{"formula": "ZrBrCl", "case": "Se substitutional on Cl in a sheet, with 25% selenium", "xc": "DFT (PBEsol)", "thickness between the outermost atoms [angstrom]": 3.729, "mean dopant-site bond length (CN = 3) [angstrom]": 2.633, "relative variation of the area per atom [%]": 4.149}
{"formula": "Pd4Au4Bi(100) surface", "sg": "I4/mmm, no. 139", "case": "8.7 Å slab", "xc": "v2-sregTM", "D(E) averaged from about 0.2 eV below to about 0.2 eV above E_F [states/eV per atom]": 0.504}
{"formula": "BaY2O4", "sg": "Fd-3m, no. 227", "case": "neutral Ba-site vacancy, 28-site supercell", "xc": "DFT (r2SCAN)", "total spin magnetic moment of the cell [μ_B]": 2, "max. atomic spin moment m_s [μ_B]": 0.471}
{"formula": "Nb2Co2GaBi", "sg": "I-42d, no. 122", "case": "neutral Co-site vacancy, supercell size: 24 atoms, reference: pure elements", "xc": "DFT (r2SCAN)", "formation energy E_f [eV]": 2.42}
{"formula": "La2ScFeO6", "sg": "P-1, no. 2", "case": "neutral La-site vacancy, 30-site supercell", "xc": "PBEsol+U", "remark": "not the ground state", "total spin magnetic moment of the cell [μ_B]": 12, "max. atomic spin moment m_s [μ_B]": 4.112}
{"formula": "Mg3Cd3SSe5", "sg": "Cm", "case": "Ga substituting for Cd (site 2 of 3), 1 in 9", "xc": "PBEsol+D3", "calculated maximum bandgap in the neighbourhood of the Fermi energy [eV]": 1.418, "calculated electronic gap between occupied and empty levels [eV]": 0.000}
{"formula": "TaO2", "sg": "I41/a", "case": "Nb substituting for Ta, 1 in 8", "xc": "TASK", "calculated maximum bandgap in the neighbourhood of the Fermi energy [eV]": 2.195, "calculated electronic gap between occupied and empty levels [eV]": 0.518, "experiment": "TaO2 (P42/mnm): band gap = 0.3 eV (film, spectroscopic ellipsometry)"}
{"formula": "Sc6IrAg5", "sg": "Cmmm, no. 65", "xc": "DFT (r2SCAN)", "D(E) averaged from about 0.4 eV below to about 0.4 eV above E_F [states/eV per atom]": 0.727}
{"formula": "CsH2I", "sg": "Pmmn", "case": "(010) surface, 11.1 Å film", "xc": "hybrid DFT (HSE06)", "ionisation energy [eV]": 5.78}
{"formula": "Ba2MgSn2", "sg": "C2/m, no. 12", "xc": "PET-OMat-S (machine-learned potential)", "E_f [eV per atom]": -0.60}
{"formula": "Zn2Si2PSbAs2", "sg": "C2, no. 5", "xc": "hybrid DFT (HSE06)", "calculated band-gap energy [eV]": 1.48}
{"formula": "ScAuIn(11-20) surface", "sg": "P6_3/mmc, no. 194", "case": "9.5 Å slab", "xc": "DFT (PBEsol)", "WF [eV]": 4.16}